Simulation summary

Formula & Symmetry & Case & Functional & Remark & Result & experiment \\
\hline
ordered CaSe$_{0.25}$Te$_{0.75}$ & R3m, #160 & - & HSE06 & - & computed bandgap energy 3.54 eV & - \\
hexagonal zinc selenide & - & (11-20) in-plane biaxial strain of +2% & DD-RSH-CAM & - & computed min. direct gap 2.608 eV & unstrained ZnSe (wurtzite, P63mc): band gap = 2.8 eV (0 K, direct) \\
CdI2-type tin diselenide & - & +2% [0001] uniaxial strain, lateral dimensions fixed & r2SCAN+D3(BJ) & - & energy relative to the unstrained structure 0.733 meV atom⁻¹; uniaxial stress σ (positive in tension) 0.489 GPa & - \\
Ca$_2$N$_2$F & C2/c, #15 & (001) in-plane biaxial strain of +1% & HSE06 & - & D(E) averaged from about 0.2 eV below to about 0.2 eV above E$_F$ 0.148 states/eV per atom; energy relative to the unstrained structure 1.081 meV atom⁻¹; avg. in-plane stress (+ = tension) 1.148 GPa & - \\
TiPtNiZn & I-4m2, #119 & - & SevenNet-0 (machine-learned potential) & doubtful: it relaxed to a cell whose proportions differ from the given one's by over 8%; without LO-TO splitting & highest optical phonon frequency at Γ 181 cm-1 & - \\
InAl$_3$N$_3$As & Pm, #6 & under 16 GPa & HSE06 & - & volume 12.8 A^3/atom & - \\
Zr$_2$NbVN$_4$ & P3m1, #156 & - & PBEsol & - & electron-phonon resistivity at 300 K 60.1 μΩ-cm & - \\
Rh$_6$Cu$_3$SnSi$_2$ & Immm, #71 & - & HSE06 & - & D(E) averaged from about 0.4 eV below to about 0.4 eV above E$_F$ 0.278 states/eV per atom; ΔE$_{mix}$ vs. Fm-3m Rh$_2$CuSi and Fm-3m Rh$_2$CuSn 12.17 meV atom⁻¹ & - \\
ordered Al$_{0.6}$Ga$_{0.4}$Sb$_{0.4}$As$_{0.6}$ & Cm, #8 & (001) in-plane biaxial strain of +0.5% & HSE06 & - & largest Ga–ligand distance in the first coordination shell 2.634 Å; out-of-plane strain normal to (001) -0.367 % & - \\
RbTlBa$_2$Br$_6$ & R3, #146 & - & HSE06 & - & computed bandgap energy 5.25 eV & - \\
CaFeOS & P2$_1$, #4 & - & r2SCAN+rVV10 & - & maximum spin magnetic moment on a single atom 3.202 μB & - \\
ordered GaP$_{0.8}$Sb$_{0.2}$ & I-4m2, #119 & - & MACE-MPA-0 (machine-learned potential) & - & E$_f$ -0.35 eV per atom & - \\
tantalum pentoxide (Ta$_2$O$_5$) & C2/m, #12 & under 12 GPa & LDA & - & computed bandgap energy 2.07 eV & Ta2O5 (Amm2) at ambient pressure: band gap = 4.0 eV (powder, diffuse reflectance) \\
NiAs-type titanium monosulfide & - & +1.5% [11-20]/[1-100] shear strain & LDA & - & lowest Γ-point phonon frequency excluding acoustic modes (imaginary reported as negative) 261.1 cm-1 & - \\
NbIr$_3$ & Pm-3m, #221 & uniaxial strain ε = +1% along [110] & r2SCAN & - & lowest Γ-point phonon frequency excluding acoustic modes (imaginary reported as negative) 130.1 cm-1 & - \\
Cu$_2$In & Cmcm, #63 & (001) in-plane biaxial strain of +0.5% & HSE06 & - & computed bandgap energy 0.00 eV & - \\
LaSCl & Pnma & - & EV93 & - & average electronic part of the relative permittivity 5.828; orientationally averaged refractive index in the long-wavelength limit 2.414 & - \\
ordered Zn$_{0.25}$Cd$_{0.5}$Hg$_{0.25}$Se & Cm, #8 & - & LDA+U & - & volume 25.8 A^3/atom & - \\
ordered ZnS$_{0.25}$Se$_{0.75}$ & P-4m2, #115 & - & PET-OMAD-S (machine-learned potential) & without LO-TO splitting & highest optical phonon frequency at Γ 295 cm-1 & - \\
WMoRhPt & Pmmm, #47 & - & HSE06 & - & bulk modulus B 321 GPa & - \\
Sn$_2$Ge$_5$C & Cmm2, #35 & (100) in-plane biaxial strain of +0.8% & r2SCAN & without LO-TO splitting & highest optical phonon frequency at Γ 483 cm-1 & - \\
ZrSn$_3$S$_6$Se$_2$ & R-3m, #166 & - & r2SCAN & - & calculated density 4.462 g/cm3; mean NN distance 2.609 Å; a-axis length 7.537 Å; length of lattice vector c 18.10 Å; mean Zr-site bond distance (CN = 6) 2.596 Å & - \\
WV3S8 & P-6m2 & - & rVV10 & - & lowest Γ-point phonon frequency excluding acoustic modes (imaginary reported as negative) 17.61 cm-1 & - \\
Ni4In5Sn3 & P-43m & - & SOGGA & - & volume 19.0 A^3/atom & - \\